Simulation summary

Within RPBE+D3, the Li2Sn5 (100) surface (space group P4/mbm, tetragonal) (10.2 Å thin film) is found to have an average DOS within approximately ±0.2 eV of the Fermi level of 0.432 states/eV per atom.
Within PBE, YPt2Si2 (space group P4/nmm, tetragonal) is found to have an a-axis lattice constant of 4.204 Å, a cell length c of 9.886 Å, a crystal density of 10.17 g/cm³, a mean NN distance of 2.582 Å and a min. internuclear distance of 2.394 Å.
Within PBE, BeZn3S4 (space group P-43m, cubic) is found to have a total (electronic + ionic) dielectric constant of 9.
Within r2SCAN, ordered Zn0.25Cd0.75S (space group P-43m, cubic) is found to have a calculated maximum gap around the Fermi energy of 1.733 eV and a calculated ε(lowest unoccupied) − ε(highest occupied) of 1.733 eV.
Within optB88-vdW, the neutral point defect V_Sb (site 3 of 5) in BiSb5S4Te5 (space group P1, triclinic) (30-atom supercell, referenced to the pure elements) (remark: doubtful: it includes the strain energy of another functional's geometry) is found to have an E_f of 1.8 eV.
The point defect Ge_N in AcN (space group P63mc, hexagonal) (1/24 substitution) was studied in LDA, where its average DOS within approximately ±0.4 eV of the Fermi level equals 0.281 states/eV per atom.
The (11-20) surface of wurtzite InSb (space group P63mc) (4.7 Å film) was studied in PBE, where its γ_surf equals 0.3 J/m2.
Within PBEsol, low quartz (SiO2) is found to have a calculated minimum direct band gap of 5.875 eV. Measurements on SiO2 (P42/mnm) find an optical gap of 8.75 eV (single crystal, 290 K, optical absorption threshold).
Within r2SCAN, the neutral point defect Li_i in ThHf2O6 (space group P-31m, trigonal) (27-atom supercell, referenced to the pure elements) is found to have an E_f of 0.9 eV.
Within PBEsol, Al4TeSeS2 (space group Pm) is found to have an average volume per atom of 26 Å³/atom.
Within PBEsol, the point defect Ge_C in Hf4CN3 (space group Pm-3m, cubic) (1/4 substitution) is found to have an average DOS within approximately ±0.4 eV of the Fermi level of 0.291 states/eV per atom.
the wurtzite BP (11-20) surface (14.4 Å thin film) was studied in PET-OMat-S (machine-learned potential), where its γ_surf equals 1.7 J/m2.